Simulation summary

At the PBE level, sodium ditungstate (Na2W2O7) (space group Cmce) shows a unit cell dimension a of 7.282 Å, a b-axis lattice constant of 12.123 Å and a unit-cell edge length c of 15.060 Å. In the lab, Na2W2O7 (Cmce) shows a = 7.216, b = 11.899, c = 14.716 Å (diffraction, on the paper's own axes).
At the r²SCAN level, cubic tantalum nitride shows a unit cell dimension a of 4.399 Å. Measurements on TaN (Fm-3m) find a = 4.336 Å (δ, NaCl type, 298 K).
At the HSE06+D3 level, K2CuGa3Se6 (space group C2/c) shows a unit cell dimension a of 10.883 Å, a b-axis lattice constant of 10.903 Å, a unit-cell edge length c of 20.452 Å and a β angle of 97.68 °.
According to optB88-vdW, Na2Ti6O13 (space group C2/m) has a unit cell dimension a of 15.128 Å, a b-axis lattice constant of 3.742 Å, a unit-cell edge length c of 9.245 Å and a β angle of 98.82 °.
According to revPBE+D3, gamma(H)-Bi2MoO6 (remark: D3 may have made this false) has a unit cell dimension a of 17.317 Å, a b-axis lattice constant of 22.598 Å, a unit-cell edge length c of 5.570 Å and a β angle of 90.26 °.
At the PBE level, Cs2MgGe3Se8 (space group P212121) shows a unit cell dimension a of 7.824 Å, a b-axis lattice constant of 13.874 Å and a unit-cell edge length c of 18.041 Å. In experiments on it, a = 7.663, b = 12.724, c = 17.772 Å (293 K, diffraction, on the paper's own axes).
According to r²SCAN+D3, RbPSe6 (space group Pca21) has a unit cell dimension a of 11.809 Å, a b-axis lattice constant of 6.858 Å and a unit-cell edge length c of 11.430 Å. In experiments on RbPSe6 (Pca21), a = 11.776, b = 6.858, c = 11.46 Å (293 K, diffraction, on the paper's own axes).
At the r²SCAN level, samarium oxide (Sm2O3) (space group C2/m) shows a unit cell dimension a of 14.233 Å, a b-axis lattice constant of 3.614 Å, a unit-cell edge length c of 8.856 Å and a β angle of 99.92 °. When Sm2O3 (C2/m) is measured, a = 14.16, b = 3.621, c = 8.84 Å (powder X-ray diffraction, on the paper's own axes).
At the MS2 level, D024 TiPd3 (space group P63/mmc) shows a unit cell dimension a of 5.483 Å and a unit-cell edge length c of 8.952 Å. In experiments on it, a = 5.49, c = 8.98 Å (DO24).
At the LDA level, iron(II) bromide (FeBr2) (space group P-3m1) shows a unit cell dimension a of 3.562 Å and a unit-cell edge length c of 6.015 Å. When it is measured, a = 3.772 Å (CdI2 type).
At the HSE06 level, hauerite (MnS2) (space group Pa-3) shows a unit cell dimension a of 6.106 Å. As measured, it has a = 6.1 Å (cubic).
According to revPBE+D3, Tl2Hg3Se4 (space group C2/c) has a unit cell dimension a of 11.856 Å, a b-axis lattice constant of 7.034 Å, a unit-cell edge length c of 13.090 Å and a β angle of 116.52 °.
At the HSEsol level, 413 MAX phase AlTi4N3 shows a unit cell dimension a of 2.946 Å and a unit-cell edge length c of 23.134 Å. In the lab, AlTi4N3 (P63/mmc) shows a = 2.991, c = 23.396 Å (diffraction).
At the r²SCAN+rVV10 level, tetraberyllium boride (Be4B) (space group P4/nmm) shows a unit cell dimension a of 3.347 Å and a unit-cell edge length c of 6.997 Å. Measurements on it find a = 3.369, c = 7.05 Å (diffraction).
According to r²SCAN0, AlB2-type lutetium diboride has a unit cell dimension a of 3.236 Å and a unit-cell edge length c of 3.700 Å. In experiments on it, a = 3.246, c = 3.704 Å (hexagonal).
According to optB86b-vdW, Zn2MoO4(SeO3) (space group P21) has a unit cell dimension a of 5.162 Å, a b-axis lattice constant of 8.315 Å, a unit-cell edge length c of 7.238 Å and a β angle of 98.85 °.
At the r²SCAN level, Cu2Sb-type dimanganese antimonide shows a unit cell dimension a of 4.169 Å and a unit-cell edge length c of 6.505 Å. In the lab, Mn2Sb (P4/nmm) shows a = 4.08, c = 6.55 Å (C38).
At the SCAN level, tetragonal palladium sulfide shows a unit cell dimension a of 6.457 Å and a unit-cell edge length c of 6.619 Å. When it is measured, a = 6.441, c = 6.619 Å (295 K, powder X-ray diffraction).
According to BLYP, alpha-strontium has a unit cell dimension a of 6.076 Å. As measured, it has a = 6.08 Å (fcc, 298 K).
At the LAK level, EuGe2-type strontium digermanide shows a unit cell dimension a of 4.164 Å and a unit-cell edge length c of 5.293 Å. Experiment gives it a = 4.104, c = 5.165 Å (experimental value quoted from Evers et al.).
At the LDA level, CsCu2I3 (space group Cmcm) shows a unit cell dimension a of 9.928 Å, a b-axis lattice constant of 12.659 Å and a unit-cell edge length c of 5.959 Å. Experiment gives CsCu2I3 (Cmcm) a = 10.548, b = 13.172, c = 6.097 Å (diffraction, on the paper's own axes).
At the r²SCAN0 level, monoclinic potassium chlorate shows a unit cell dimension a of 4.617 Å, a b-axis lattice constant of 5.562 Å, a unit-cell edge length c of 6.892 Å and a β angle of 107.89 °. In experiments on it, a = 4.657, b = 5.591, c = 7.099 Å (single crystal, single-crystal X-ray diffraction, on the paper's own axes).
At the r²SCAN+D4 level, niobium triselenide (NbSe3) (space group P21/m) shows a unit cell dimension a of 10.150 Å, a b-axis lattice constant of 3.498 Å, a unit-cell edge length c of 15.646 Å and a β angle of 108.44 °.
According to MS2, CsTmCdTe3 (space group Cmcm) has a unit cell dimension a of 4.455 Å, a b-axis lattice constant of 17.143 Å and a unit-cell edge length c of 11.639 Å. Measurements on it find a = 4.457, b = 16.824, c = 11.696 Å (293 K, diffraction, on the paper's own axes).
According to HSE06, α-ZrSi (space group Pnma) has a unit cell dimension a of 7.003 Å, a b-axis lattice constant of 3.780 Å and a unit-cell edge length c of 5.284 Å. When it is measured, a = 6.968, b = 3.778, c = 5.291 Å (diffraction, on the paper's own axes).
At the PBE+D3 level, IrSn2 (space group Fm-3m) shows a unit cell dimension a of 6.366 Å. As measured, it has a = 6.34 Å (cF12).
At the revTPSS level, CaMn2O4 (space group Pbcm) shows a unit cell dimension a of 3.169 Å, a b-axis lattice constant of 9.887 Å and a unit-cell edge length c of 9.691 Å. When it is measured, a = 3.149, b = 9.98, c = 9.66 Å (280 K, diffraction, on the paper's own axes).
According to revTPSS, K2ReH9 (space group P-62m) has a unit cell dimension a of 9.531 Å and a unit-cell edge length c of 5.529 Å. Measurements on it find a = 9.61, c = 5.51 Å (single crystal, X-ray diffraction).
According to vdW-DF2, L12 scandium trialuminide has a unit cell dimension a of 4.139 Å. When it is measured, a = 4.103 Å (L12 ordered cubic, 300 K).
According to BEEF-vdW, ilmenite-type magnesium titanate has a unit cell dimension a of 5.112 Å and a unit-cell edge length c of 14.090 Å. In the lab, MgTiO3 (R-3) shows a = 5.054, c = 13.898 Å (geikielite, ilmenite type, 299 K, X-ray diffraction).
According to HSE06+D3, cubic perovskite rubidium cobalt fluoride has a unit cell dimension a of 4.107 Å. In experiments on it, a = 4.138 Å (cubic perovskite, 298 K).
At the HSE06 level, half-Heusler HfPdSn shows a unit cell dimension a of 6.305 Å. In experiments on HfPdSn (F-43m), a = 6.299 Å (diffraction).